Simulation summary

With LDA (VWN), we obtain for a (001) slab of B1 FRb (23.0 Å film) (remark: doubtful: it includes the strain energy of another functional's geometry) an E<sub>surf</sub> of 0.25 J/m^2.
With HSE06@PBE, we obtain for ordered GaTe<sub>0.5</sub>Se<sub>0.5</sub> (space group P-6m2, No. 187) a calculated E<sub>gap</sub> of 0.76 eV. In the lab, GaTe0.5Se0.5 (alloy, monoclinic, C2/m) shows a band gap of 1.8 eV (nanostructure, photoluminescence).
With PBEsol, we obtain for a neutral Zn vacancy (site 1 of 2) in Mg2Zn3O5 (space group Imm2) (30-atom cell, from the pure elements) a formation energy E<sub>f</sub> of 6.08 eV.
With PBEsol, we obtain for zinc-blende GaSb (space group F-43m, No. 216) a lattice constant a of 6.115 Å, a ρ<sub>calc</sub> of 5.563 g/cm3, a nearest-neighbor distance averaged over all atoms of 2.648 Å and an average distance from Ga to its 4 nearest neighbors of 2.648 Å. As measured, it has a = 6.096 Å (zincblende, 298 K) and a density of 5.6137 g/cm³ (single crystal, 298 K).
Calculations on hafnium nickel silicide (Hf<sub>3</sub>Ni<sub>2</sub>Si<sub>3</sub>) (space group Cmcm, No. 63) with optB88-vdW (remark: doubtful: it includes the strain energy of another functional's geometry) yield a formation energy per atom of -0.81 eV per atom.
Calculations on a sheet of SnCdSSe (space group R3m) (1 layer) with rev-vdW-DF2 (remark: doubtful) yield an ionization potential (IP) of 5.74 eV.
Calculations on a (111) slab of face-centered cubic Cu (16.8 Å film) with PW91 (remark: doubtful: it includes the strain energy of another functional's geometry) yield an E<sub>surf</sub> of 1.23 J/m^2. Experiment gives Cu (Fm-3m) a mean surface energy of 1.72 J/m² (polycrystal).
Calculations on Bi<sub>2</sub>GeSeTe<sub>3</sub> (space group R3m, No. 160) with PET-OMat-S (machine-learned potential) (remark: doubtful: it includes the strain energy of another functional's geometry) yield a formation energy per atom of 0.02 eV per atom.
With PBEsol, we obtain for Al<sub>2</sub>As<sub>4</sub>Ga<sub>3</sub>Sb (space group R3m, No. 160) a lowest q = 0 optical phonon frequency ν<sub>opt</sub> (minus sign if imaginary) of 41.18 cm-1.
With optB86b-vdW, we obtain for a free-standing 2D crystal of 1T-Se<sub>2</sub>Ti (space group P-3m1, No. 164) (4 layers) a work function φ of 5.51 eV.
With PBEsol, we obtain for a (110) slab of ordered Rb<sub>0.5</sub>K<sub>0.5</sub>Cl (space group P4/mmm, No. 123) (6.3 Å film) (remark: doubtful: it includes the strain energy of another functional's geometry) an E<sub>surf</sub> of 0.10 J/m^2.
Calculations on neutral interstitial copper in ordered Ge<sub>0.5</sub>Si<sub>0.5</sub>O<sub>2</sub> (space group I-4, No. 82) (under -2% of biaxial strain in the (001) plane, 30-atom cell) with PBEsol yield a displacement d<sub>max</sub> of the most displaced host atom of 0.154 Å.
With HSE06, we obtain for the (010) surface of Sc2InN3 (space group Immm) (9.2 Å film) a calculated lowest direct band-gap energy E<sub>dir</sub> of 2.575 eV.
With SevenNet-l3i5+D3(BJ) (machine-learned potential), we obtain for tin oxide (SnO<sub>2</sub>) (space group P3<sub>2</sub>21, No. 154) a cell volume per atom of 16.2 A^3/atom. In the lab, SnO2 (P42/mnm) shows a volume of 11.92 Å³/atom (diffraction).
With PBEsol, we obtain for a neutral sulfur-on-cobalt antisite defect in costibite (CoSSb) (24-atom cell) an average nearest-neighbor outward relaxation at the defect site of 0.213 Å and a displacement d<sub>max</sub> of the most displaced host atom of 0.246 Å.
With SevenNet-0+D3(BJ) (machine-learned potential), we obtain for InGaAl2O6 (space group Cm, no. 8) (remark: doubtful: the cell and its end members may not have kept one structure) an energy relative to the composition-weighted average of GaAlO<sub>3</sub> and InAlO<sub>3</sub> in their Cm forms of -27.07 meV per atom.